Calculated properties

rhombohedral Y₆RuO₁₂ (R3̄) by r2SCAN => atomic volume 13.4 Å³/atom
Fe2Si3 (P-3m1) by r2SCAN => atomic volume 11.6 Å³/atom
xenotime YPO4 (I41/amd) by r2SCAN0 => atomic volume 11.8 Å³/atom; vs expt.: volume 11.87 Å³/atom (diffraction)
triclinic BaSi₇P₁₀ (P1) by r2SCAN+rVV10 => atomic volume 20.4 Å³/atom
hexagonal LiCl (lithium chloride) (P6₃mc) by r2SCAN => atomic volume 20.4 Å³/atom; vs expt.: LiCl (Fm-3m): volume 17.00 Å³/atom (diffraction)
Ho2NiSi (Amm2) by r2SCAN => atomic volume 20.7 Å³/atom
orthorhombic Y₃NiSn₂ (Pnma) by r2SCAN+rVV10 => atomic volume 25.2 Å³/atom
AgCd2AlSe4 (I-42m) by HSE06 => atomic volume 26.9 Å³/atom